Compound  Symmetry  Case  Functional  Remark  Computed bandgap energy [eV]  experiment
ruthenium palladium oxide RuPdO4  Cmmm  -  HISS  doubtful  0.46  -
Ga3PAsSb  Cm  -  evGW0@r2SCAN  -  1.44  -
PS  C2/c  -  DD-RSH-CAM  -  3.81  -
ordered Cd0.5Hg0.25Mg0.25Se  Pmm2  on the lattice of Cd2HgMgS4  evGW0@r2SCAN  -  1.84  -
YRhBC  P4/nmm  -  HSE06  -  0.00  -
ordered In0.125Ga0.875Se0.75S0.25  P3m1  -1% uniaxial strain along [11-20]  r2SCAN+D3(BJ)-ATM  -  1.49  -
Cs2KCo3Se6  C2/m  -  DD-RSH-CAM  -  2.01  -
intermetallic FeAl2  Fddd  -  r2SCAN+rVV10  -  0.37  -
RbCaH2F  P4/mmm  +1.6% uniaxial strain along [100]  DSH  -  6.18  -
ordered Cd0.25Zn0.75Se0.5Te0.5  Cm  +1.2% biaxial strain in the (001) plane  TM  -  0.75  -
strontium hafnium vanadium oxide SrHfV2O8  C2/m  +1.5% uniaxial strain along [001], other dimensions held  HSE06  -  4.60  -
zinc tin oxide Zn2SnO4  I-42d  -  HSE06  -  2.71  -
ordered K0.5Na0.5TlI2  P2/m  -  evGW@r2SCAN  -  4.84  -
LiThNSe  R-3m  +2.25% shear strain between [11-20] and [1-100]  HSE06  -  2.73  -
In4Al3P4As3  R3m  -  HSE06  -  1.55  -
La2InCd  P4/mmm  -  r2SCAN+D4  -  0.00  -
ordered Ga0.8Al0.2As0.6Sb0.4  R3m  -  PBEsol  -  0.00  -
intermetallic Y2Ir2Li  Immm  -  HSE06  -  0.00  -
V3Mn6ZnCd2  Cmmm  -  r2SCAN  doubtful  0.00  -
In5GaAs6  P31m  -  GW (G0W0 from HSE06)  -  0.58  -
ordered Ti0.25Hf0.25Zr0.5  P4/mmm  -  HSE06  -  0.00  -
Ra2Cu4AsP3  Amm2  -  LDA  -  0.00  -
ordered ZnSn0.5Ge0.5Sb2  I-4  -  r2SCAN  doubtful: the gap is so narrow that the bands may be crossed or inverted  0.14  -
TiAgZn2  Fm-3m  on the lattice of ZrAgZn2  WC  -  0.00  -
calcium cadmium aluminum oxide CaCdAl8O14  C2  -0.75% uniaxial strain along [010]  r2SCAN+D3(BJ)  -  4.12  -
hexagonal LiO  -  -1.5% uniaxial strain along [11-20]  TASK  -  3.29  unstrained LiO (P63/mmc): optical gap 3.0 eV (powder, 295 K, UV/Vis diffuse reflectance)
ordered IrPTe0.5S0.5  P2_1  -  HSE06  -  1.75  -
indium scandium oxide In3ScO6  R-3  -  evGW0@r2SCAN  -  3.46  -
Ba2NH  P-3m1  -  HSE06  -  2.38  -
AlB2P2As  Imm2  at 7.5 GPa  PBE0  -  1.53  -
A15 Mo3Sn  Pm-3n  -1.6% biaxial strain in the (110) plane  HISS  -  0.00  -
LuScNb2O8  Cm  on the lattice of LuAlNb2O8  TPSSh  -  4.35  -